r2SCAN+rVV10 predicts that VW2Se4S2 [P3m1, #156] has a mean Bader charge (V) of 1.54 e, a mean Bader charge (W) of 1.16 e, a mean Bader charge (Se) of -0.57 e and a mean Bader charge (S) of -0.79 e.
r²SCAN gives Sr2CuO2I [R-3m, #166] a nearest neighbours (Cu–O) of 1.79 Å, a nearest neighbours (Sr–O) of 2.44 Å and a nearest neighbours (Sr–I) of 3.47 Å.
r2SCAN+rVV10 gives Tl2TcBr6 [Fm-3m] a volume of 29.7 Å³ per atom.
r²SCAN gives CsPr(SO4)2 [Pnna] a volume of 15.6 Å³ per atom. Experiment gives CsPr(SO4)2 (Pnna) a volume of 15.23 Å³/atom (diffraction).
r2SCAN+rVV10 gives BaCaMgBi2 [Cmc2_1, #36] an electrons per atom (filled shells, Ba 5p) of 6.0, a band centre from the valence band top (filled shells, Ba 5p) of -14.07 eV, an electrons per atom (filled shells, Bi 6s) of 1.8, a band centre from the valence band top (filled shells, Bi 6s) of -10.45 eV, an electrons per atom (filled shells, Bi 6p) of 4.9 and a band centre from the valence band top (filled shells, Bi 6p) of -1.87 eV.
r²SCAN gives Co5Ni2 [C2/m] an elastic constant (C46) of -3.5 GPa.
r2SCAN+U gives Mn7CrO16 [P2/m, #10] a bulk over shear modulus of 1.56, a longitudinal sound speed of 6.91 km/s, a transverse sound speed of 4.07 km/s, a mean sound speed of 4.51 km/s, a Debye temperature of 603 K and a minimum lattice thermal conductivity of 1.7 W/(m K).
r2SCAN+SOC predicts that C10H18O4S2 [P2_1/c, #14] has a valence spin splitting of 0.00 meV, a valence spin splitting coefficient α of 0.00 eV Å, a conduction spin splitting of 0.00 meV and a conduction spin splitting coefficient α of 0.00 eV Å.
r²SCAN predicts that Sc6AuIn3 [P2_1/m, #11] has a states at the Fermi level per eV per atom of its element (Sc 3d) of 0.72, a states at the Fermi level per eV per atom of its element (Au 5d) of 0.060, a states at the Fermi level per eV per atom of its element (In 5s) of 0.014 and a states at the Fermi level per eV per atom of its element (In 5p) of 0.20.
r2SCAN+U gives Ruddlesden-Popper Sr4Fe3O10 a mean Bader charge (Sr) of 1.61 e, a mean Bader charge (Fe) of 1.96 e and a mean Bader charge (O) of -1.23 e.
r²SCAN gives Rh4PdZn5 [P4/mmm] a mean Bader charge (Rh) of -0.48 e, a mean Bader charge (Pd) of -0.43 e and a mean Bader charge (Zn) of 0.47 e.
r2SCAN+SOC predicts that C6H4N2O7U [C2] has a r2SCAN gap with the coupling of 2.27 eV.
r²SCAN predicts that ZrCo6Zn5 [Cmmm, #65] has a mean Bader basin volume (Zr) of 12.6 Å³, a mean Bader basin volume (Co) of 13.1 Å³ and a mean Bader basin volume (Zn) of 12.2 Å³.
r²SCAN predicts that WRh4Pt4 [P1] has a mean Bader basin volume (W) of 12.5 Å³, a mean Bader basin volume (Rh) of 13.8 Å³ and a mean Bader basin volume (Pt) of 15.9 Å³.
r²SCAN gives Ca2Pd3PtAl4 [P-4m2, #115] an electrons per atom (filled shells, Pd 4d) of 9.4, a band centre from the Fermi level (filled shells, Pd 4d) of -3.82 eV, an electrons per atom (filled shells, Pt 5d) of 9.2, a band centre from the Fermi level (filled shells, Pt 5d) of -3.91 eV, an electrons per atom (filled shells, Al 3p) of 2.3 and a band centre from the Fermi level (filled shells, Al 3p) of -3.06 eV.
r2SCAN shifted to the HSE06 gap gives Cs3Al2F9 [P63/mmc] a refractive index at long wavelengths of 1.46, an electronic permittivity of 2.12, a refractive index at 589 nm of 1.46, a birefringence at long wavelengths of 0.005, a birefringence at 589 nm of 0.005 and a Abbe number of 100.